Relaxed structures from a DFT study of BAs (F-43m) with C on 6.25% of the As sites (2.3×10²¹ cm⁻³); periodic array of neutral dopants, at the undoped r2SCAN lattice

They can include metastable forms, forms that only their symmetry keeps from distorting, and reference structures, such as a clean host or a free molecule. Many lattices were held, and may come from another functional.

A doped cell (B16CAs15), relaxed in r2SCAN on the undoped crystal's lattice:
{"group": "I-43m", "cell": {"a": 9.569}, "sites": [["As", "6b", 0, 0, 0.5], ["As", "24g", 0.0011, 0.2452, 0.2452], ["B", "8c", 0.1044, 0.1044, 0.8956], ["B", "24g", 0.1251, 0.3721, 0.6279], ["C", "2a", 0, 0, 0]]}
